{"compound": "InSbO4", "space_group": "P21/c", "system": "(011) surface", "method": "DD-RSH-CAM, with the vacuum from r2SCAN+rVV10", "DD-RSH-CAM ionization potential [eV]": 9.87, "DD-RSH-CAM electron affinity [eV]": 6.21}
{"compound": "La₂RhPd", "space_group": "Amm2, No. 38", "system": "(0 0 1) surface", "method": "RPBE", "DFT-RPBE N₂ dissociation barrier starting from the gas-phase molecule [eV]": 1.01, "transition-state energy E_TS for dissociative adsorption of N₂ with the RPBE functional [eV]": 1.01, "dissociative chemisorption energy of N₂ with fragments on neighbouring sites at the RPBE level [eV]": -0.51}
{"compound": "K6Na4Ba2O7", "space_group": "P-3m1", "method": "r2SCAN", "magnetization M [Bohr magnetons per atom]": 0.00}
{"compound": "Ag2MgBr4", "space_group": "Fd-3m", "method": "PBEsol", "V/N [A^3/atom]": 26.6}
{"compound": "ZnTe grown at 1000 °C and anion share 0.2 with As and O doping concentrations of 10^17 and 10^17.4 cm⁻³", "method": "r2SCAN", "remark": "in holes, at the solubility limit", "log10 of the doping limit in cm⁻³": 20.50}
{"compound": "TlPbLaF₆", "space_group": "Imm2, No. 44", "method": "r2SCAN", "magnetization M [Bohr magnetons per atom]": 0.00}
{"compound": "KH3F4", "space_group": "R-3c", "method": "r2SCAN+rVV10", "formation energy per atom [eV atom⁻¹]": -2.11, "experiment": "formation enthalpy = -1577 kJ/mol (298.15 K, National Bureau of Standards evaluated thermochemical data)"}
{"compound": "perovskite KMgF₃", "space_group": "Pm3̄m, No. 221", "method": "r2SCAN", "compression modulus [GPa]": 78, "experiment": "bulk modulus = 75.1 GPa (adiabatic)"}